Calculated properties

CuFe$_2$O$_8$Sr$_3$ (Pmmm) by PBEsol => volume 11.7 Å³/atom
ordered Rb$_{0.5}$K$_{0.5}$Cu$_2$Cl$_2$I (Pm), biaxially strained by +4.5% in the (100) plane by PET-OMat-S (machine-learned potential) => volume 28.3 Å³/atom
scandium oxide (Pbca) by PET-OMat-S (machine-learned potential) => volume 11.7 Å³/atom [experiment: Sc2O3 (Ia-3): volume 11.92 Å³/atom (diffraction)]
ordered Ta$_{1.5}$Nb$_{0.5}$WCu (Pmm2) by r2SCAN+rVV10 => volume 15.8 Å³/atom